Compound	Symmetry	Case	Functional	Volume [Å³ per atom]	measured
S2 Ti1	P4₂/mnm	under 4 GPa	PET-MAD-S 1.6 (machine-learned potential)	18.6	S2 Ti1 (C2/m) at ambient pressure: volume = 39.12 Å³/atom (diffraction)
In1 S1 Se1	P2₁/c	-	MS-B86bl	27.7	-